First-principles data

AgMo2O2(PO4)(P2O7) in P2_1/c was studied in r2SCAN+U, where its heat of formation equals -2.1 eV atom⁻¹.
Within r2SCAN, cesium potassium magnesium fluoride (CsKMgF4) in I4mm is found to have a heat of formation of -3.3 eV atom⁻¹.
AuBe5-type UNi5 was studied in r2SCAN, where its heat of formation equals -0.2 eV atom⁻¹. Experiment gives it a formation enthalpy of -237.2 kJ/mol (295 K, solution calorimetry in liquid aluminium).
Sc4Pd5Ag intermetallic in P4/mmm was studied in r2SCAN, where its heat of formation equals -0.8 eV atom⁻¹.
Within r2SCAN, Sc3TiPd4 intermetallic in I4/mmm is found to have a heat of formation of -0.8 eV atom⁻¹.
Sr6Ca12Mg in R-3 was studied in r2SCAN, where its heat of formation equals 0.1 eV atom⁻¹.
Rb2CrNp2S6 in C2/m was studied in r2SCAN+rVV10, where its heat of formation equals -1.6 eV atom⁻¹.
Rb2CrCl4F2 in Fmmm was studied in r2SCAN+U+rVV10, where its heat of formation equals -2.1 eV atom⁻¹.
bismuth antimonide (Bi5Sb3) in Cm was studied in r2SCAN+rVV10, where its heat of formation equals 0.0 eV atom⁻¹.
FeSc2SnO6 in P1 was studied in r2SCAN+U, where its heat of formation equals -2.8 eV atom⁻¹.
Within r2SCAN+rVV10, barium tin phosphide (BaSnP) in P4/nmm is found to have a heat of formation of -0.9 eV atom⁻¹.
Within r2SCAN+rVV10, potassium silver protactinium selenide (K2Ag2PaSe4) in C2/m is found to have a heat of formation of -1.2 eV atom⁻¹.
Within r2SCAN+rVV10, cesium potassium iodide (CsK5I6) in C2/m is found to have a heat of formation of -1.7 eV atom⁻¹.
Within r2SCAN+rVV10, mercury nitride (HgN3) in P2_1/c is found to have a heat of formation of 0.5 eV atom⁻¹. In the lab, it shows a formation enthalpy of 592 kJ/mol for Hg2N6 (thermochemical measurement).
Within r2SCAN, manganese germanide (MnGe) in P6/mmm is found to have a heat of formation of -0.1 eV atom⁻¹.
Within r2SCAN, Sr2Zn3Al intermetallic in P-6m2 is found to have a heat of formation of -0.2 eV atom⁻¹.